Computed values

α-quartz GeO2 in P3121
functional: DFT (r2SCAN)
computed band gap: 3.68 eV
experiment: band gap = 6.6 eV (hexagonal, quartz type)

Na₂LiN₃C₃O₃ in Cm, No. 8
functional: DFT (PBE)
volume: 13.9 Å³ per atom

TiWCP in R3m, No. 160, O-on-P substitution (OP), 1-in-7 replacement
functional: DFT (LDA)
density of states within about 0.4 eV of the Fermi level: 0.461 states/eV per atom

InAlO₃ in R32, No. 155
functional: DFT (LDA)
lattice constant a: 5.152 Å
lattice constant c: 13.48 Å
density: 6.100 g/cm³
mean distance to the nearest neighbour: 1.957 Å
mean distance from Al to its 6 nearest neighbours: 1.938 Å

Na₃Y₃Se₅S in Cm, No. 8
functional: DFT (PBEsol)
mean electronic relative permittivity: 6.074
long-wavelength refractive index (mean over directions): 2.465

ordered GaTe₀.₂₅Se₀.₅S₀.₂₅ in P2/m, No. 10, two-dimensional structure, 2-layer slab
functional: PBE+D4
computed band gap: 1.34 eV

LaOI in P4/nmm, neutral Li interstitial, 24-atom cell, from the pure elements
functional: MACE-MPA-0 (machine-learned potential)
formation energy: -0.32 eV

Ga₃P₂Sb in P3m1, No. 156, As-on-P substitution (AsP) (site 4 of 4), 1-in-12 replacement
functional: DFT (PBE)
substitution energy: 0.05 eV

LiGaO₂ (lithium gallate) in P4/mmm, No. 123
functional: GW (G₀W₀@PBE)
computed band gap: 2.75 eV
experiment: LiGaO2 (Pna21): band gap = 5.6 eV (powder, optical band gap)

In₂CS in R3m, No. 160
functional: DFT (PBEsol)
formation energy: 0.25 eV per atom

AgAuSn in I4mm, No. 107
functional: PET-OMat-S (machine-learned potential)
formation energy: -0.08 eV per atom

Li₃Cl₂I in I4/mmm, No. 139
functional: DFT (LDA)
hole mass (harmonic mean over directions): 0.568 m_e